Simulation summary

Experimentally, MgSiAs2 (I-42d) has an optical gap of 1.83 eV (at an unstated temperature). chalcopyrite MgSiAs2 was studied in G0W0 from r2SCAN, where its onset energy of fast electron-initiated impact ionization (G0W0) equals 5.31 eV, its calculated G₀W₀ QP energy gap taken as input to the ionization rates equals 2.12 eV and its G_0W_0 lifetime τ_e at E − E_CBM = 15 eV equals 0.48 fs.
rhombohedral HfCl2 (space group R3m, #160) was studied in G0W0 from r2SCAN, where its onset energy of fast electron-initiated impact ionization (G0W0) equals 3.2 eV, its calculated G₀W₀ QP energy gap taken as input to the ionization rates equals 1.55 eV, its fast impact ionisation onset E_onset for holes (G₀W₀) equals 6.7 eV and its G_0W_0 lifetime τ_e at E − E_CBM = 15 eV equals 0.55 fs.
monoclinic TiW2O8 (space group C2/c, #15) was studied in G0W0 from r2SCAN, where its onset energy of fast electron-initiated impact ionization (G0W0) equals 7.99 eV, its calculated G₀W₀ QP energy gap taken as input to the ionization rates equals 4.02 eV, its fast impact ionisation onset E_onset for holes (G₀W₀) equals 5.5 eV and its G_0W_0 lifetime τ_e at E − E_CBM = 15 eV equals 0.93 fs.
When BiTaO4 (P-1) is measured, the band gap is 2.77 eV (powder, UV-visible diffuse reflectance). Within G0W0 from r2SCAN, orthorhombic BiTaO4 (space group Pnna, #52) is found to have an onset energy of fast electron-initiated impact ionization (G0W0) of 7.48 eV, a calculated G₀W₀ QP energy gap taken as input to the ionization rates of 4.72 eV, a fast impact ionisation onset E_onset for holes (G₀W₀) of 8.4 eV and a G_0W_0 lifetime τ_e at E − E_CBM = 15 eV of 1.12 fs.
triclinic AsTeSe2 (space group P1, #1) was studied in G0W0 from r2SCAN, where its onset energy of fast electron-initiated impact ionization (G0W0) equals 4.93 eV, its calculated G₀W₀ QP energy gap taken as input to the ionization rates equals 3.21 eV and its G_0W_0 lifetime τ_e at E − E_CBM = 15 eV equals 0.57 fs.
orthorhombic Sr2OI2 (space group Ibam, #72) was studied in G0W0 from r2SCAN, where its onset energy of fast electron-initiated impact ionization (G0W0) equals 8.97 eV, its calculated G₀W₀ QP energy gap taken as input to the ionization rates equals 5.26 eV, its fast impact ionisation onset E_onset for holes (G₀W₀) equals 11.6 eV and its G_0W_0 lifetime τ_e at E − E_CBM = 15 eV equals 0.75 fs.
orthorhombic Sr5Sb2O2 (space group Ima2, #46) was studied in G0W0 from r2SCAN, where its onset energy of fast electron-initiated impact ionization (G0W0) equals 5.37 eV, its calculated G₀W₀ QP energy gap taken as input to the ionization rates equals 2.53 eV, its fast impact ionisation onset E_onset for holes (G₀W₀) equals 7.9 eV and its G_0W_0 lifetime τ_e at E − E_CBM = 15 eV equals 0.43 fs.
Within G0W0 from r2SCAN, tetragonal Sr4As2O (space group I4/mmm, #139) is found to have an onset energy of fast electron-initiated impact ionization (G0W0) of 5.69 eV, a calculated G₀W₀ QP energy gap taken as input to the ionization rates of 2.39 eV, a fast impact ionisation onset E_onset for holes (G₀W₀) of 9.0 eV and a G_0W_0 lifetime τ_e at E − E_CBM = 15 eV of 0.42 fs.